Calculated properties

* niobium pyrophosphate (space group P21, No. 4): r²SCAN (remark: without LO-TO splitting) top zone-centre optical mode 1238 cm^-1
* Ba1 F10 Te2 (space group C2/c, No. 15): r2SCAN+rVV10 (remark: without LO-TO splitting) top zone-centre optical mode 614 cm^-1
* Co1 Cs2 S2 (space group Ibam, No. 72): r2SCAN+rVV10 (remark: without LO-TO splitting) top zone-centre optical mode 307 cm^-1
* Cr3 N1 Ta3 (space group Fd-3m, No. 227): r²SCAN (remark: without LO-TO splitting) top zone-centre optical mode 597 cm^-1
* Ca4 Ge1 O20 Si3 Ti4 (space group P1, No. 1): r²SCAN (remark: without LO-TO splitting) top zone-centre optical mode 992 cm^-1
* As1 P1 Sr3 (space group P21/c, No. 14): r2SCAN+rVV10 (remark: without LO-TO splitting) top zone-centre optical mode 263 cm^-1
* palladium trifluoride (space group P321, No. 150): r²SCAN (remark: without LO-TO splitting) top zone-centre optical mode 548 cm^-1
* Bi4 Ca1 O9 (space group P2/c, No. 13): r²SCAN (remark: without LO-TO splitting) top zone-centre optical mode 625 cm^-1
* B1 P1 Si2 (space group I-42d, No. 122): r²SCAN (remark: without LO-TO splitting) top zone-centre optical mode 764 cm^-1
* Sc2 Se4 Sr1 (space group Cmcm, No. 63): r2SCAN+rVV10 (remark: without LO-TO splitting) top zone-centre optical mode 293 cm^-1
* Pd2 Ti1 (space group I4/mmm, No. 139): r²SCAN (remark: has imaginary modes; without LO-TO splitting) top zone-centre optical mode 211 cm^-1
* reidite (zirconium silicate): r²SCAN (remark: without LO-TO splitting) top zone-centre optical mode 890 cm^-1 [observed: highest zone-centre phonon = 887 cm⁻¹ (298 K, Raman)]